Simulation summary

SCAN gives MgHfTa2 in Pmm2 (under an applied pressure of 8 GPa) a DOS near EF (about ±0.2 eV) of 0.865 states/eV per atom.
Experiment gives NiFe (alloy, Fm-3m) an ordered moment of 2.6 μB (for Fe, neutron diffuse scattering). revPBE gives tetrataenite (NiFe) a DOS near EF (about ±0.2 eV) of 0.619 states/eV per atom, a mean Fermi velocity ⟨vF⟩ of 4.721 10⁵ m/s, a spin polarisation near the Fermi level of -31.77 % and a largest on-site spin moment of 2.586 μ_B.